First-principles data

1. Ge3Si in P-4m2, at 6 GPa: GFN1-xTB (tight binding) (remark: doubtful: the gap is so narrow that the bands may be crossed or inverted) calculated smallest direct gap 0.243 eV
2. Sc2ZnC in P63/mmc: r2SCAN+SOC (remark: doubtful: it includes the strain energy of another functional's geometry) formation energy -0.47 eV per atom
3. RbRhF6 in R-3m: hybrid DFT (HSE06) volume 17.0 Å³ per atom
4. In4AsPSb2 in I-4, +2% uniaxial strain along [001]: Hartree-Fock volume 32.1 Å³ per atom
5. Ti3WZn2 in P4/mmm: PBEsol+DMFT largest lasting moment of a d shell in the paramagnet 0.324 μB, largest instantaneous moment of a d shell 1.771 μB, mass enhancement of the quasiparticles 1.171
6. SrHg3Ga in I4mm, +1.5% uniaxial strain along [100], other dimensions held: DFT (r2SCAN) lowest optical phonon at the zone centre (negative if imaginary) 20.93 cm⁻¹
7. SnO2 in Pbca, +1.5% biaxial strain in the (001) plane, other dimensions held: CAM-B3LYP energy relative to the unstrained cell 6.687 meV/atom, mean in-plane stress, positive in tension 6.250 GPa
8. LaAgZn2 in R-3m: DFT-PBEsol resistivity times mean free path, ρλ (mean over directions) 12.97 10⁻¹⁶ Ω m², resistivity times mean free path, ρλ (in the basal plane) 11.35 10⁻¹⁶ Ω m², resistivity times mean free path, ρλ (along c) 18.15 10⁻¹⁶ Ω m², Poisson's ratio (Hill average) 0.362, longitudinal speed of sound in a polycrystal 3.547 km/s, transverse speed of sound in a polycrystal 1.650 km/s
9. Ca2CoO3 in P-3m1: DFT (r2SCAN) (remark: doubtful: the run may have ended in a false, metastable or unconverged electronic or spin state) formation energy -2.40 eV per atom
10. rhombohedral Al4C3 in R-3m, +3% uniaxial strain along [11-20]: PET-MAD-S 1.6 (machine-learned potential) energy relative to the unstrained cell 8.103 meV/atom, uniaxial stress, positive in tension 7.453 GPa
11. Hf4CuGa in I422, on the lattice of Ta4CuGa: DFT (r2SCAN) density of states within about 0.2 eV of the Fermi level 0.983 states/eV per atom
12. Hf2Ti2O in P4/mmm, +2% uniaxial strain along [110], other dimensions held: PET-OMAD-S (machine-learned potential) lowest optical phonon at the zone centre (negative if imaginary) 124.4 cm⁻¹
13. InGa2AlSb4 in Amm2: MACE-MPA-0 (machine-learned potential) formation energy -0.14 eV per atom
14. Cs2Au2ZnHgTe4 in C222: TASK electron effective mass 0.41 electron masses
15. InGaB2N4 in I-42m: r2SCAN+D3(BJ) static dielectric constant 14.1
16. BaCdSn in P63mc: DFT-PBEsol (remark: without LO-TO splitting) highest zone-center phonon 137 cm⁻¹
17. MgSbS2Br in C2/m: DFT-PBEsol formation energy -0.96 eV per atom
18. Mn2Ge in P63/mmc, +4.5% shear strain between [0001] and [11-20]: HISS density of states within about 0.2 eV of the Fermi level 0.458 states/eV per atom, spin polarisation near the Fermi level -39.24 %, largest spin moment on one atom 4.500 μB
19. ZrTi3Si4 in Pm: rMS-RPBEl calculated band gap 0.00 eV
20. HfRu2In in P4/mmm: hybrid DFT (HSE06) lowest optical phonon at the zone centre (negative if imaginary) 109.3 cm⁻¹
21. NiAl in P6/mmm: optB86b-vdW density of states within about 0.2 eV of the Fermi level 0.389 states/eV per atom
22. La4Sc2O9 in P3m1: DFT-PBEsol (remark: doubtful) electron effective mass 1.53 electron masses
23. rock salt GaTe in Fm-3m, -1% uniaxial strain along [111]: DFT (LDA) (remark: without LO-TO splitting) highest zone-center phonon 96 cm⁻¹; vs measured: unstrained GaTe (monoclinic layered, C2/m): highest zone-centre phonon 283 cm⁻¹ (single crystal, 300 K, micro-Raman)
24. GeAs2S4 in R-3m: rVV10 bulk modulus 45 GPa